{"formula": "wurtzite-derived ZnSiN₂", "xc": "r2SCAN+rVV10", "volume [Å³ per atom]": 10.2}
{"formula": "iridium aluminum silicide IrAlSi", "sg": "C2/m", "xc": "DFT (r2SCAN)", "volume [Å³ per atom]": 14.9}
{"formula": "intermetallic MgCoGa₅", "sg": "P4/mmm", "xc": "DFT (r2SCAN)", "volume [Å³ per atom]": 15.9}
{"formula": "Ta₄WGe₃B", "sg": "P-31m", "xc": "DFT (PBE)", "volume [Å³ per atom]": 15.2}
{"formula": "magnesium oxide MgO₂", "sg": "P6/mmm", "xc": "DFT (PBE)", "volume [Å³ per atom]": 10.0}
{"formula": "ZrO2", "sg": "P42/nmc", "experimental value": "volume 11.13 Å³/atom (diffraction)", "xc": "hybrid DFT (HSE06)", "volume [Å³ per atom]": 11.2}
{"formula": "intermetallic NiPtAl₃", "sg": "P3m1", "xc": "DFT (r2SCAN)", "volume [Å³ per atom]": 14.8}
{"formula": "lanthanum actinium iron oxide LaAc₃Fe₄O₁₂", "sg": "Pm", "xc": "PBE+U", "volume [Å³ per atom]": 12.9}